Computed values

[r²SCAN+rVV10] Sr2As (#139): modulus of rigidity (G) = 26 GPa, tensile modulus = 62 GPa
[r²SCAN+rVV10] ZnCd2Se3 (#9): mass per unit volume = 5.56 g/cc, E_compound − E_competing phases = 5 meV/atom, E_coh = 2.83 eV/atom
[r²SCAN] Sb8Te9 (#166): net magnetic moment μ = 0.0 μ_B/atom
[r²SCAN] Ni31Fe (#139): net magnetic moment μ = 0.8 μ_B/atom
[r²SCAN+rVV10] CsAu2Bi2 (C2/m), (112) surface: surface energy γ = 0.5 J/m2
[PBE0] Al15Mg8CuO32 (#166): theoretical energy band gap = 4.1 eV
[r²SCAN+rVV10] PtGeS (#29): volume = 17 Å3/atom
[r²SCAN] Rh3Mg(001) surface (#44): surface energy γ = 2.1 J/m2
[r²SCAN+U] Cu5Na2Si4O14 (#2): modulus of rigidity (G) = 42 GPa, tensile modulus = 104 GPa
[r²SCAN+rVV10] ScCaSb (#139): mass per unit volume = 4.19 g/cc, E_compound − E_competing phases = -3 meV/atom, E_coh = 4.08 eV/atom, electronic density of states at the Fermi level N(EF) = 0.49 per eV per atom
[r²SCANh] Au2BaS2 (#141): theoretical energy band gap = 2.5 eV [measured: optical gap = 2.49 eV (at an unstated temperature)]
[r²SCAN] BaCa2Si3O9 (P-1): modulus of rigidity (G) = 44 GPa, tensile modulus = 113 GPa
[HSE06] InCdPSe (#160): theoretical minimum direct band gap = 1.31 eV, theoretical band gap with SOC = 1.23 eV
[r²SCAN+U] PbMg24Ni7O32 (Pm-3m): net magnetic moment μ = 0.0 μ_B/atom
[r²SCAN] Rh8CoSr7Te8O48 (#1): mass per unit volume = 5.44 g/cc, E_compound − E_competing phases = 36 meV/atom, E_coh = 4.52 eV/atom
[r²SCAN+U] Ni8TiSn7B16O48 (#148): bulk modulus K = 177 GPa
[an optimally tuned hybrid (PBE-based)] BiAgF4 (#123): tuned short-range exact-exchange mixing parameter = 47.6 %, second central moment of the Wannier function used in the tuning procedure = 1.52 Å²
[r²SCAN] baddeleyite-type TaON: volume = 11 Å3/atom [measured: volume = 10.76 Å³/atom (diffraction)]
[r²SCAN+rVV10] SiSeS (#14): volume = 25 Å3/atom
[r²SCAN] Au2Mg (#63): modulus of rigidity (G) = 30 GPa, tensile modulus = 81 GPa
[r²SCAN+rVV10] Ga4AsSe3 (#139): enthalpy of formation = -0.4 eV/atom
[an optimally tuned hybrid (PBE-based, with a spin-orbit correction)] orthorhombic AlLuO3: theoretical smallest vertical gap minus fundamental gap at the optimally tuned hybrid level = 0.00 eV
[r²SCAN] V16PSe15 (#8): maximum local magnetic moment = 2.37 Bohr magnetons, spontaneous magnetization = 0.00 T, FM stabilisation energy against the most favourable competing order = -212 meV per magnetic atom
[r²SCANh] Sn15MnMg16O48 (#146) (remark: the magnetic order is undecided): net magnetic moment μ = 0.0 μ_B/atom
[r²SCAN] ZrYN2 (#166): elongation ratio of the Wulff shape = 1.01, flatness of the minimum-surface-energy crystal shape = 1, Wulff area fraction of the main facet family = 100 %, weighted surface energy of the Wulff shape = 1.354 J/m2, formation energy ΔEf for a 5 nm crystallite = -1.809 eV/atom, equilibrium morphology sphericity = 0.81
[a fit to the RPA's screening (on r²SCAN's bands)] CdSbO3 (#146): screening parameter μ = 1.39 Å⁻¹
[GW (G0W0 from HSE06)] β-HgS (#216), start: HSE06: theoretical energy band gap = 0.5 eV [measured: HgS (F-43m): optical gap = 0.54 eV (film, absorption edge from transmission and reflection)]
[r²SCAN0] monoclinic ZrLi2O3 (#15): theoretical minimum direct band gap = 6.76 eV, theoretical band gap with SOC = 6.74 eV, mass per unit volume = 4.25 g/cc, E_compound − E_competing phases = -14 meV/atom [measured: smallest direct gap = 5.5 eV (powder, UV-vis diffuse reflectance), density = 4.15 g/cm³]
[derived from HSE06, and from the study of doping limits (r²SCAN+rVV10, against HSE06's band edges)] Hg2CdTe2Se (Cmc21): energy difference between the n-type and p-type doping limits = 1.23 eV
[r²SCAN] Mo2V3O12 (#60): volume = 16 Å3/atom
[r²SCAN+rVV10] LaAsO3 (#11): elongation ratio of the Wulff shape = 1.13, flatness of the minimum-surface-energy crystal shape = 1.22, Wulff area fraction of the main facet family = 41 %, weighted surface energy of the Wulff shape = 0.736 J/m2, formation energy ΔEf for a 5 nm crystallite = -2.637 eV/atom, equilibrium morphology sphericity = 0.88
[r²SCAN] TlHgSe (P21/c), (11-1) surface: surface energy γ = 0.1 J/m2